Simulation summary

chalcopyrite cadmium silicon arsenide, Ge at the Cd position (Ge$_{\mathrm{Cd}}$), site fraction 1/10
functional: LDA
theoretical largest eigenvalue gap in the neighborhood of the Fermi level: 0.346 eV
theoretical energy of the lowest unoccupied state relative to the highest occupied state: 0.346 eV
expt.: undoped CdSiAs2 (chalcopyrite, I-42d): band gap = 1.55 eV

GaGeSe (space group R$\bar{3}$m)
functional: HSE06+D3(BJ)
theoretical largest eigenvalue gap in the neighborhood of the Fermi level: 1.032 eV
theoretical energy of the lowest unoccupied state relative to the highest occupied state: 1.032 eV

FrLiHgSe2 (space group I-4m2), S substituting for Se, 1 in 10
functional: HSE12s
theoretical largest eigenvalue gap in the neighborhood of the Fermi level: 1.690 eV
theoretical energy of the lowest unoccupied state relative to the highest occupied state: 1.690 eV

ordered BaSe$_{0.5}$Te$_{0.5}$ (space group Pmmn)
functional: HSE06
theoretical largest eigenvalue gap in the neighborhood of the Fermi level: 2.402 eV
theoretical energy of the lowest unoccupied state relative to the highest occupied state: 2.402 eV

Y$_{6}$NiBr$_{10}$ (space group P$\bar{1}$), Se at the Br position (Se$_{\mathrm{Br}}$) (site 4 of 5), site fraction 1/20
functional: r2SCAN
remark: doubtful
theoretical largest eigenvalue gap in the neighborhood of the Fermi level: 0.347 eV

MgZn$_{7}$S$_{4}$Se$_{4}$ (space group P3m1), I at the Se position (I$_{\mathrm{Se}}$) (site 3 of 4), doped with 8.33% iodine
functional: LDA
theoretical largest eigenvalue gap in the neighborhood of the Fermi level: 1.171 eV
theoretical energy of the lowest unoccupied state relative to the highest occupied state: 0.000 eV

HfSn4Se10 (space group P-3m1), S substituting for Se (site 2 of 5), 10% S
functional: DD-r2SCANH
theoretical largest eigenvalue gap in the neighborhood of the Fermi level: 1.541 eV
theoretical energy of the lowest unoccupied state relative to the highest occupied state: 1.541 eV

wurtz-stannite Ag$_{2}$CdSiS$_{4}$, Bi at the Cd position (Bi$_{\mathrm{Cd}}$), site fraction 1/4
functional: HSE06
theoretical largest eigenvalue gap in the neighborhood of the Fermi level: 1.275 eV
theoretical energy of the lowest unoccupied state relative to the highest occupied state: 1.275 eV
total spin moment m$_{s}$ of the cell: 1 μ_B
highest spin moment of any atom: 0.336 μ_B
expt.: undoped Ag2CdSiS4 (Pmn21): band gap = 2.56 eV (powder, diffuse reflectance)

In$_{2}$GaTeSe$_{2}$ (space group P3m1), Si at the Ga position (Si$_{\mathrm{Ga}}$) (next to 1 In and 3 Se), doped with 16.7% silicon
functional: MN15
remark: doubtful
theoretical largest eigenvalue gap in the neighborhood of the Fermi level: 0.419 eV
theoretical energy of the lowest unoccupied state relative to the highest occupied state: 0.000 eV
total spin moment m$_{s}$ of the cell: 0.500 μ_B
highest spin moment of any atom: 0.055 μ_B

KNaMg$_{2}$P$_{2}$ (space group P4mm), Te at the P position (Te$_{\mathrm{P}}$) (site 2 of 2), site fraction 1/8
functional: TPSSh
remark: doubtful: the cells may be in different spin or electronic states, so their differences needn't come from the stated change
theoretical largest eigenvalue gap in the neighborhood of the Fermi level: 1.721 eV

RbGaP (space group C2/m), Si at the P position (Si$_{\mathrm{P}}$), site fraction 1/12
functional: optB86b-vdW
theoretical largest eigenvalue gap in the neighborhood of the Fermi level: 0.207 eV
theoretical energy of the lowest unoccupied state relative to the highest occupied state: 0.000 eV

high-temperature hexagonal barium aluminate, Sc at the Al position (Sc$_{\mathrm{Al}}$), site fraction 1/12
functional: HSE06
theoretical largest eigenvalue gap in the neighborhood of the Fermi level: 5.491 eV
theoretical energy of the lowest unoccupied state relative to the highest occupied state: 5.491 eV
expt.: BaAl2O4 (P63): optical gap = 6.5 eV (roughly, at 10 K, by ultraviolet excitation spectroscopy, on a powder)